Task: estimate the PBE result for ordered ZnSe0.5Te0.5 in P3m1, No. 156 (ε_biax = +2% in the (10-10) plane) (remark: doubtful: the gap is so narrow that the bands may be inverted).
Answer: hole eff. mass (directional harmonic avg.) 0.156 m_0

Task: estimate the PBE+D4 result for CuAlCl4 in P2/m (-1.2% uniaxial strain along [100]) (remark: doubtful).
Answer: hole eff. mass (directional harmonic avg.) 4.239 m_0

Task: estimate the PBEsol result for Y3BiO4Se2 in Amm2, No. 38 (ε_biax = -0.5% in the (010) plane) (remark: doubtful: the k-points may have missed a band edge, or a crossing of bands).
Answer: hole eff. mass (directional harmonic avg.) 0.762 m_0

Task: estimate the PBEsol result for ZrSiO4 in P2 (remark: doubtful).
Answer: hole eff. mass (directional harmonic avg.) 2.257 m_0

Q: What does revPBE give for LaYAl2O6 in R32, No. 155 (+2.4% [0001] uniaxial strain, lateral dimensions fixed)?
A: The hole eff. mass (directional harmonic avg.) is 1.633 m_0.

Q: What does GLLB-SC give for wurtzite ZnS in P6_3mc, No. 186 (+1.5% axial strain in the [1-100] direction)?
A: The hole eff. mass (directional harmonic avg.) is 0.569 m_0.
Experiment gives unstrained ZnS (P63mc) a hole mass of 0.49 m_e (in the basal plane, top).

Q: What does PBE+U give for ZrGeO4 in Pmn2_1, No. 31?
A: The hole eff. mass (directional harmonic avg.) is 1.827 m_0.

Task: estimate the PBEsol result for Li8SnO6 in R-3, No. 148 (ε_biax = +1% in the (10-10) plane) (remark: doubtful).
Answer: hole eff. mass (directional harmonic avg.) 1.905 m_0